{"compound": "orthorhombic PtNiAgCu₅", "space_group": "Pmm2, #25", "system": "uniaxial [001] strain of +1.5%", "method": "SevenNet-0 (machine-learned potential)", "energy relative to the unstrained cell [meV/atom]": 0.776, "uniaxial stress, positive in tension [GPa]": 1.323}
{"compound": "GaCl₃ (gallium chloride)", "system": "free-standing 2D crystal, constrained to the ScCl₃ lattice", "method": "DFT-r2SCAN", "ionization potential [eV]": 8.5}
{"compound": "tetragonal SnZnO₂", "space_group": "P4mm, #99", "system": "under 0.5 GPa", "method": "HSE06@PBE", "calculated smallest direct gap [eV]": 2.348}
{"compound": "Ba2ZrPbO6", "space_group": "P4/mmm", "method": "DFT-PBEsol", "formation energy [eV/atom]": -2.6}
{"compound": "tetragonal ZrSiO₄ (zirconium(IV) silicate)", "space_group": "P4̄2₁m, #113", "experimental value": "ZrSiO4 (I41/amd): volume 10.88 Å³/atom (diffraction)", "method": "DFT-PBEsol", "volume [Å³/atom]": 10}
{"compound": "ZrTi2NbN4", "space_group": "P2/m", "method": "DFT-r2SCAN", "remark": "doubtful: it includes the strain energy of another functional's geometry", "formation energy [eV/atom]": -1.7}
{"compound": "hexagonal NbMoIr₆", "space_group": "P6̄m2, #187", "method": "SevenNet-0 (machine-learned potential)", "bulk modulus [GPa]": 307}
{"compound": "monoclinic PdPtGeSi", "space_group": "Pm, #6", "method": "DFT-r2SCAN", "density of states within about 0.2 eV of the Fermi level [states/eV per atom]": 0.231}
{"compound": "trigonal ZrSnS₃Se", "space_group": "P3m1, #156", "method": "DFT-HSE06", "calculated band gap [eV]": 1.2}
{"compound": "hexagonal Ru₆BSi₂", "space_group": "P6̄2m, #189", "method": "DFT-PBE", "volume [Å³/atom]": 13}
{"compound": "cubic CdP₂ (cadmium diphosphide)", "space_group": "Pa3̄, #205", "experimental value": "CdP2 (α, Pna21): density 4.19 g/cm³ (single crystal, directly measured density)", "method": "DFT-r2SCAN", "density [g/cm³]": 4.486, "mean distance to the nearest neighbour [Å]": 2.267, "lattice constant a [Å]": 6.368, "shortest distance from Cd to another atom [Å]": 2.726}
{"compound": "tetragonal Sr₂TiSnO₆", "space_group": "P4/mmm, #123", "method": "DFT-PBEsol", "formation energy [eV/atom]": -2.7}
{"compound": "trigonal In₅GaN₆", "space_group": "P3m1, #156", "system": "-3% axial strain along [112̄0] at fixed cross-section", "method": "DFT-HSE06", "calculated smallest direct gap [eV]": 0.862}
{"compound": "β-K2SO4-type dibarium silicate", "system": "under 1.5 GPa", "method": "DFT-PBEsol", "remark": "doubtful", "hole mass (harmonic mean over directions) [m_e]": 2.584}
{"compound": "tetragonal ordered Sc₀.₅Ga₀.₅BN₂", "space_group": "P4̄2m, #111", "method": "DFT-PBEsol", "lattice constant a [Å]": 3.999, "lattice constant c [Å]": 4.457, "density [g/cm³]": 4.481, "mean distance to the nearest neighbour [Å]": 1.729, "shortest distance from N to its first shell of neighbours [Å]": 1.646, "longest distance from N to its first shell of neighbours [Å]": 1.646}
{"compound": "orthorhombic ordered AlP₀.₂₅As₀.₅Sb₀.₂₅", "space_group": "Pmm2, #25", "system": "(001) in-plane biaxial strain of +2%", "method": "DFT-r2SCAN", "calculated band gap [eV]": 1.1}